First-principles data

Sc4Ir3Al16 (space group P4/mmm)
functional: r²SCAN
real part ε1 of the complex permittivity for 633 nm light: 1.0
optical dielectric constant (imaginary part, 633 nm): 25

SrMgIn11 (space group C2/m)
functional: r²SCAN
N(EF): 0.40 per eV per atom

InTeS (space group Cmcm)
functional: r2SCAN+rVV10
occupied Te 5p band center relative to the Fermi level: -3.24 eV
3p-projected electron count per S site in the occupied bands: 4.6
occupied S 3p band center relative to the Fermi level: -3.48 eV

AlNiZrLi (space group F4̄3m)
functional: r²SCAN
average QTAIM charge of Li: 0.81 e
average QTAIM charge of Zr: 1.27 e
average QTAIM charge of Ni: -2.34 e
average QTAIM charge of Al: 0.26 e

MnIn2SbO8 (space group Cmmm)
functional: r2SCAN+U
CIELAB lightness: 49
CIELAB red-green coordinate a*: -3
CIELAB b*: -1
chroma in the CIE L*a*b* colour space: 3

GdAu2 (space group I4/mmm)
functional: r²SCAN
worst-axis ρ0λ: 18.1 ×10⁻¹⁶ Ω m²

C₇H₁₃ClN₂O (space group P1̄)
functional: r2SCAN+rVV10
average QTAIM charge of C: 0.19 e
average QTAIM charge of H: 0.15 e
average QTAIM charge of O: -0.81 e
average QTAIM charge of N: -0.88 e
average QTAIM charge of Cl: -0.75 e

AlGa₅La₆ (space group Immm)
functional: r²SCAN
interband part of Im ε(ω) at a photon energy of 3 eV: 11
interband part of Im ε(ω) at a photon energy of 5 eV: 6.6

NiNaIO₆ (space group P312)
functional: r2SCAN shifted to the HSE06 gap
refractive index n (λ → ∞): 2.16
high-frequency dielectric constant: 4.65
n(589 nm): 2.29
double refraction at long wavelengths: 0.320
birefringence at 589 nm: 0.412
Abbe number Vd: 10

K₂Mo₂O₅(C₂O₄)₂·2H₂O (space group P2₁/c)
functional: r2SCAN+U+rVV10
volume per atom: 12.5 Å³ per atom
measured: volume = 12.91 Å³/atom (150 K, diffraction)

CdC₂O₂N₂H₆I₂ (space group P1̄)
functional: r2SCAN+rVV10 shifted to the HSE06 gap
direct optical absorption onset E_onset at 1 μm⁻¹: 4.68 eV
calculated absorption onset relative to the band gap: 0.65 eV
direct optical absorption onset E_onset at 10 μm⁻¹: 5.02 eV
direct absorption coefficient at 589 nm: 0.00 per μm
maximum theoretical PV efficiency for a 0.5-micrometer-thick absorber (direct absorption only): 0.0 %

NpSr₂S₄ (space group Pbam)
functional: r2SCAN+rVV10
mean Sr Bader volume: 19.0 Å3
mean Np Bader volume: 19.4 Å3
mean S Bader volume: 31.8 Å3

Ga₂CaSe₂S₂ (space group Cccm)
functional: r²SCAN
a-axis electron effective mass: 0.37 m_e
electron effective mass along the b axis: 0.45 m_e
me*[001]: 0.57 m_e

CsH₂ (space group C2/m)
functional: r²SCAN
ΔEf: -0.16 eV/atom

KBiGeS4 (space group P21/c)
functional: r2SCAN+rVV10 shifted to the HSE06 gap
refractive index n (λ → ∞): 2.52
high-frequency dielectric constant: 6.34
n(589 nm): 2.72
double refraction at long wavelengths: 0.150
birefringence at 589 nm: 0.208
direct optical absorption onset E_onset at 1 μm⁻¹: 2.90 eV

Ga₂Ti₅C₃ (space group R3̄m)
functional: r²SCAN
unscreened plasma energy of the conduction electrons: 3.58 eV
lowest unscreened intraband plasma energy over electric-field directions: 1.47 eV
lowest plasmon energy ħω_pl: 16.78 eV
solar energy absorption of an opaque layer: 48 %
daylight transmission at 10 nm thickness: 24 %
width of the hyperbolic region: 0.00 eV

C₁₅H₁₂N₆O₃Zn (space group P1̄)
functional: r2SCAN with spin–orbit coupling
magnitude of the valence-band spin splitting: 0.00 meV
coefficient α of the SOC-induced valence-band spin splitting: 0.00 eV Å
conduction-band spin splitting: 0.00 meV
coefficient α of the linear-in-k spin splitting in the conduction band: 0.00 eV Å

C₁₆H₂₀Fe₄MoN₄O₂₀ (space group I4̄2m)
functional: r2SCAN+rVV10
2p-projected electron count per N site in the occupied bands: 3.7
occupied N 2p band center relative to the valence band maximum: -6.50 eV
1s-projected electron count per H site in the occupied bands: 0.6
occupied H 1s band center relative to the valence band maximum: -7.11 eV
3d-projected electron count per Fe site in the occupied bands: 5.9
occupied Fe 3d band center relative to the valence band maximum: -4.44 eV

SnPbIBr₃ (space group Cmcm)
functional: r2SCAN shifted to the HSE06 gap with spin–orbit coupling
calculated absorption onset relative to the band gap: 0.28 eV
direct optical absorption onset E_onset at 10 μm⁻¹: 2.97 eV
direct absorption coefficient at 589 nm: 0.77 per μm
maximum theoretical PV efficiency for a 0.5-micrometer-thick absorber (direct absorption only): 17.6 %

AlCu₅Y (space group Pnma)
functional: r²SCAN
worst-axis ρ0λ: 18.1 ×10⁻¹⁶ Ω m²

Ru₄CuSr₁₀O₂₀ (space group I4/m)
functional: r²SCAN
net spin moment: 0.03 μB per atom

Ga₂CuZr (space group P4/mmm)
functional: r²SCAN
4p-projected electron count per Ga site in the occupied bands: 2.2
occupied Ga 4p band center relative to the Fermi level: -3.30 eV

TiLiNaN₂ (space group C2/m)
functional: HSE
calculated band gap: 3.02 eV

C12H14O2S (space group P21)
functional: r2SCAN+rVV10
volume per atom: 8.8 Å³ per atom

WYSr₂O₆ (space group P2₁/c)
functional: r2SCAN+U
site-averaged W spin moment (incl. induced contributions): 1 μ_B

ThH₂Br₂ (space group R3̄m)
functional: r2SCAN+rVV10
mean Th Bader volume: 19.1 Å3
mean H Bader volume: 6.0 Å3
mean Br Bader volume: 34.5 Å3

Cu₂CaP₂ (space group I4/mmm)
functional: r²SCAN
plasma energy: 2.84 eV
rms band velocity at the Fermi level: 4.54 ×10⁵ m/s
figure of merit ρ0λ: 30.9 ×10⁻¹⁶ Ω m²
lowest free-carrier plasma energy: 2.80 eV
largest principal plasma frequency: 2.92 eV
ρλ product along the best axis: 26.4 ×10⁻¹⁶ Ω m²

InMnTbBr₆ (space group P3̄1c)
functional: r2SCAN+U+rVV10
volume per atom: 33.5 Å³ per atom

C18H18OSi (space group P21)
functional: r2SCAN+rVV10
electron effective mass for density of states calculations: 13 m_e
effective conduction band density of states (300 K): 1.2e+21 cm^-3
CB1–CB2 separation: 0.00 eV
effective mass of holes: 8.2 m_e
m*_DOS,h: 6.8 m_e
hole effective density of states (Nv) at 300 K: 4.5e+20 cm^-3

Cs₄V₂O₁₉S₄ (space group P1̄)
functional: r²SCAN
mean Cs Bader volume: 37.1 Å3
mean V Bader volume: 6.8 Å3
mean S Bader volume: 3.7 Å3
mean O Bader volume: 17.5 Å3

Mn₈N (space group I4/mmm)
functional: r²SCAN
N(EF): 0.61 per eV per atom

Sn₂GaNaF₈ (space group P1̄)
functional: HSE
calculated band gap: 4.23 eV